HSE06 hybrid DFT predicts that Cd at the Bi position in Zr6BiSb (space group Pm-3) (substitution level 1/4) has a density of states within about 0.4 eV of the Fermi level of 1.000 states/eV per atom. PET-OMat-S (machine-learned potential) gives a neutral Co-on-Fe antisite (next to 4 B, 1 Co, 7 Fe and 3 Mn) in MnFe6CoB4 (space group Cmm2) (36-atom host supercell, chemical potentials taken from the elemental phases) a formation energy of 0.07 eV. DFT (PBEsol) gives Mg4La2NiAu (space group Amm2) a density of states within about 0.2 eV of the Fermi level of 0.572 states/eV per atom, a shear modulus (Hill average) of 26.08 GPa, a Young's modulus (Hill average) of 67.84 GPa, a Poisson's ratio (Hill average) of 0.300, a longitudinal speed of sound in a polycrystal of 3.998 km/s and a transverse speed of sound in a polycrystal of 2.135 km/s. HSE06 hybrid DFT predicts that Sc substituting for Ca in CaIrFeGe2 (space group I-4m2) (1 in 5) has a density of states within about 0.4 eV of the Fermi level of 0.331 states/eV per atom, a spin polarisation near the Fermi level of 25.80 %, a net spin moment of the cell of 16.93 μB and a largest spin moment on one atom of 3.273 μB. r2SCAN meta-GGA gives In2ZrTe3 (space group C2/m) a volume of 31.9 Å³/atom. GW (G₀W₀@r²SCAN) predicts that N at the O position (site 2 of 8) in SiO2 (space group C2/m) (substitution level 1/24) (remark: doubtful) has a calculated widest gap near the Fermi level of 4.825 eV. When SiO2 (P3221) is measured, the optical gap is 8.5 eV (the onset of absorption, not the exciton's peak, at 80 K, by optical absorption, on a single crystal). r2SCAN meta-GGA gives Ni2AuGa (space group P4/mmm) a lattice constant a of 3.804 Å and a lattice constant c of 3.573 Å. HSE06 hybrid DFT predicts that Sc at the Hf position in Hf2TiInC (space group P2/m) (substitution level 1/12) has a density of states within about 0.4 eV of the Fermi level of 0.484 states/eV per atom. r²SCAN-L predicts that Pb at the Co position in C15 NbCo2 (space group Fd-3m) (substitution level 1/16) (remark: doubtful: it includes the strain energy of another functional's geometry) has a substitution energy of 2.20 eV. r2SCAN meta-GGA gives a (11-20) slab of SrNi2Ge (space group R-3m) (6.1 Å thin film) a work function of 3.34 eV. PBEsol+DMFT predicts that Au substituting for Cr in L12 CrPt3 (space group Pm-3m) (25% Au) has a largest lasting moment of a d shell in the paramagnet of 3.246 μB and a largest instantaneous moment of a d shell of 3.557 μB. MACE-MPA-0 (machine-learned potential) gives Au substituting for Fe in B2 CoFe (space group Pm-3m) (1 in 16) a substitution energy of 1.12 eV. rMS-RPBEl gives a (001) slab of Ca2MgS3 (space group Immm) (11.6 Å thin film) (remark: doubtful: it includes the strain energy of another functional's geometry) a surface energy of 0.81 J/m2. r2SCAN meta-GGA gives Mn at the Ni position (4-fold site) in CaLa2Ni4Ga2 (space group C2/m) (substitution level 1/12) a lattice constant a of 10.33 Å, a lattice constant b of 4.206 Å, a lattice constant c of 8.221 Å, a mean distance from the doped site to its 4 nearest neighbours of 2.599 Å and a change in volume per atom of 1.512 %. SG4 gives a (10-10) slab of Sr2Pt3Zn6 (space group P-62m) (6.7 Å thin film) a work function of 3.08 eV. r2SCAN meta-GGA predicts that Mg3ZnLa4Sn4 (space group C2/m) has a density of states within about 0.4 eV of the Fermi level of 0.449 states/eV per atom, a shear modulus (Hill average) of 34.18 GPa, a Young's modulus (Hill average) of 84.56 GPa, an energy of mixing from MgLaSn and ZnLaSn in the I4/mmm structure of 3.639 meV/atom, a Poisson's ratio (Hill average) of 0.237 and a longitudinal speed of sound in a polycrystal of 4.170 km/s. HSE12s predicts that P at the O position (site 4 of 4) in Ba3Sr4O7 (space group Immm) (substitution level 1/14) has a calculated widest gap near the Fermi level of 1.546 eV, a calculated gap between filled and empty levels of 1.546 eV, a net spin moment of the cell of 1 μB and a largest spin moment on one atom of 0.647 μB. HSE06 hybrid DFT gives a neutral Ag-on-Y antisite in Y2AgGe2 (space group P4/mbm) (30-atom host supercell, chemical potentials taken from the elemental phases) (remark: doubtful: it includes the strain energy of another functional's geometry) a formation energy of 3.15 eV. r2SCAN meta-GGA predicts that a neutral Se vacancy in BaTeSe2 (space group C2/c) (32-atom cell, from the pure elements) has a formation energy of 0.69 eV. r2SCAN meta-GGA predicts that a two-dimensional crystal of TaMoS2Se2 (space group P2/m) (1L) (remark: doubtful: it includes the strain energy of another functional's geometry) has a formation energy of -0.93 eV/atom. HISS predicts that a (11-20) slab of Ga4BAs4Sb (space group R3m) (3.9 Å thin film) has a calculated smallest direct gap of 2.442 eV. r²SCAN+D4 gives a neutral Zn vacancy defect (site 1 of 3) in Mg2CdZn3S6 (space group Cm) (48-atom host supercell, chemical potentials taken from the elemental phases) (remark: doubtful: it includes the strain energy of another functional's geometry) a formation energy of 5.01 eV. r2SCAN meta-GGA gives Au at the Cu position (site 1 of 3) in Ca2Cu4Ga3Si (space group P-4m2) (12.5% Au doping) a density of states within about 0.4 eV of the Fermi level of 0.379 states/eV per atom. r²SCAN+D3(BJ)-ATM predicts that a (10-10) slab of Fr2ThI6 (space group P-3m1) (14.5 Å thin film) has an electron affinity of 2.28 eV.